Ag2 Hg1 Sr1 [Cmcm] by RPBE → density of states within about 0.2 eV of the Fermi energy 0.409 states/eV per atom
C3 Hf1 N1 Zr3 [Amm2] by PET-MAD-S 1.6 (machine-learned potential) → formation enthalpy -1.3 eV/atom
Pt2InAs [Pmn21] by GGA-PBEsol → formation enthalpy -0.4 eV/atom
As1 P1 [C2], nanosheet, 2-layer slab by PBE+D3(BJ) → energy of cleavage 0.7 J m⁻²
LiAgO [I4/mmm] by GGA-PBE → Voigt–Reuss–Hill shear modulus 23.56 GPa, Young's modulus (Voigt–Reuss–Hill average) 62.98 GPa, elastic stiffness c11 103.5 GPa, elastic stiffness c12 68.50 GPa, elastic stiffness c13 39.45 GPa, elastic stiffness c33 87.54 GPa
Hf1 S1 Se1 [Cm], nanosheet, 1 ML by HSE06@PBE → ionization energy 6.4 eV
Si4Ge3C [P-42m], neutral Ge vacancy (site 2 of 2), under -3% of biaxial strain in the (001) plane, 32-atom cell, from the pure elements by r²SCAN → energy of formation 1.6 eV
Ta2AsP [Imm2] by GGA-PBE (remark: doubtful: it includes the strain energy of another functional's geometry) → formation enthalpy -0.7 eV/atom
stannite Cu2CdSnSe4 [I-42m], Cd(Sn)^× defect, pure-element reservoirs, 32-atom supercell by r²SCAN (remark: doubtful: it includes the strain energy of another functional's geometry) → energy of formation 0.3 eV
WZ InP (11-20) surface, 6.3 Å thick by PBE+D4 → specific surface energy 0.8 J m⁻² [lab value: InP (F-43m): surface energy 0.86 J/m² (single crystal, (110) face, indentation bend fracture)]
C1 Ge1 Si2 [R3m], V(Ge)^× defect (site 1 of 2), calculated in a cell of 32 atoms by GGA-PBE → average outward displacement of the defect's nearest neighbors -0.478 Å, maximum host-atom displacement 0.508 Å
ordered AlSe0.5S0.5 [R3m], nanosheet, 1 ML by PBE+D3(BJ) → mean nearest-neighbour distance 2.384 Å, separation of the outermost nuclei along the surface normal 4.819 Å, unit-cell parameter a 3.639 Å
fcc Al (111) surface, 20.9 Å thick by GGA-PBE → density of states within about 0.2 eV of the Fermi energy 0.371 states/eV per atom
ordered Mg0.25Cd0.25Zn0.5O (010) surface [Amm2], 4.0 Å thick by r²SCAN → electron work function 5.8 eV
rock salt HfN by r²SCAN → density of states within about 0.4 eV of the Fermi energy 0.292 states/eV per atom, Voigt–Reuss–Hill shear modulus 167.7 GPa, Young's modulus (Voigt–Reuss–Hill average) 420.2 GPa, elastic stiffness c11 622.0 GPa, elastic stiffness c12 114.6 GPa, elastic stiffness c44 126.3 GPa [lab value: shear modulus 141 GPa (isotropic average), Young's modulus 420 GPa (ceramic, 298 K, stoichiometric, porosity unknown), C11 679 GPa (295 K, neutron scattering), C12 119 GPa (295 K, neutron scattering), C44 150 GPa (295 K, neutron scattering)]
B2 C4 Li1 (010) surface [Amm2], 11.8 Å thick by PBEsol+D3 → electron work function 5.8 eV